r2SCAN+rVV10 run on MnO2 (No. 102) finished: direction-averaged hole mass mh (harmonic mean) = 1.725 m_0, highest spin moment of any atom = 2.694 μB [experimental value: MnO2 (P42/mnm): ordered moment 2.34 μB (for Mn)]
PET-OMAD-S+D3(BJ) (machine-learned potential) run on VGaHg4O8 (No. 22), shear strain of +5.4% between the [001] and [010] directions finished: strain energy per atom = 0.589 meV atom⁻¹, shear stress τ = 0.270 GPa
HSE06@PBE run on WO3 (Pm-3m), +1% biaxial strain in the (001) plane, other dimensions held finished: computed bandgap = 2.15 eV [experimental value: WO3 (P21/c): band gap 2.7 eV (n-type)]
optB88-vdW run on CaCu5-type Cu5Y, (0001) in-plane biaxial strain of -0.5% finished: strain energy per atom = 0.534 meV atom⁻¹, ⟨σ∥⟩ (tension positive) = -0.956 GPa
PW91 run on Mn2P2S3Te3, sheet, +1% biaxial strain in its plane (remark: doubtful) finished: workfunction = 4.79 eV
vdW-DF run on Cd6Au4Rb (No. 187) finished: DOS near EF (about ±0.4 eV) = 0.357 states/eV per atom
HSE run on ordered Sn0.25Si0.75O2 (No. 156) finished: computed bandgap = 5.03 eV
rev-vdW-DF2 run on SnHfS4 (No. 156), shear strain of +2.25% between the [1-100] and [11-20] directions finished: computed lowest direct band-gap energy E_dir = 1.620 eV
PET-OMAD-S (machine-learned potential) run on B1 ZrN, ε_biax = +2.4% in the (001) plane, all other strains zero (remark: without LO-TO splitting) finished: top zone-centre optical mode = 491 1/cm
HSE06@PBE run on AlB5P6 (No. 189), under 2 GPa finished: computed bandgap = 0.57 eV
SCAN run on ordered HgS0.8Se0.2 (No. 71) (remark: doubtful) finished: DOS near EF (about ±0.2 eV) = 0.377 states/eV per atom
GGA-PBEsol run on CdSrO2 (No. 123), in the CaCdO2 lattice finished: computed lowest direct band-gap energy E_dir = 0.758 eV
CHGNet 0.3.0 (machine-learned potential) run on ordered Hf0.75Ti0.25O2 (No. 115) finished: volume per atom = 11.1 Å3/atom
DFT-LDA run on Al2SbBr (No. 187) finished: ΔEf = -0.07 eV/atom
PET-MAD-S 1.6 (machine-learned potential) run on AlBP2 (No. 156), in the GaBP2 lattice finished: softest optical mode frequency at q = 0 (negative if unstable) = 136.5 1/cm
r2SCAN+D3(BJ) run on ordered Ba0.5Sr0.5TiO3 (No. 99), uniaxial ε_[100] = +2.4%, ε⊥ = 0 finished: strain energy per atom = 6.750 meV atom⁻¹, axial stress under uniaxial loading (tensile positive) = 7.032 GPa
AM05 run on MgZnPI (P3m1), -0.8% biaxial strain in the (0001) plane finished: computed lowest direct band-gap energy E_dir = 1.062 eV
PET-MAD-S 1.6 (machine-learned potential) run on Gd2Co7-type Ni7La2, (0001) in-plane biaxial strain of -2% finished: volume per atom = 14.3 Å3/atom [experimental value: unstrained Ni7La2 (P63/mmc): volume 15.12 Å³/atom (diffraction)]
GGA-PBEsol run on Sn4Si4C5Ge3 (No. 6), (100) in-plane biaxial strain of -2.25% finished: volume per atom = 16.3 Å3/atom
r²SCAN run on NbRuN2 (No. 10) finished: volume per atom = 10.3 Å3/atom
RPBE run on Ni4Co2FeMn (No. 115), in the MnFeNi4Pt2 lattice finished: magnetic moment = 1.53 μB per atom
revPBE run on PtRuNi2Si4 (Pm) finished: DOS near EF (about ±0.2 eV) = 0.349 states/eV per atom
GGA-PBE run on WTaN2 (No. 25), (001) in-plane biaxial strain of +1.5% finished: volume per atom = 10.8 Å3/atom
MACE-MPA-0 (machine-learned potential) run on BiSr3NaO6 (No. 167), uniaxial strain ε = +1.2% along [1-100] finished: volume per atom = 16.0 Å3/atom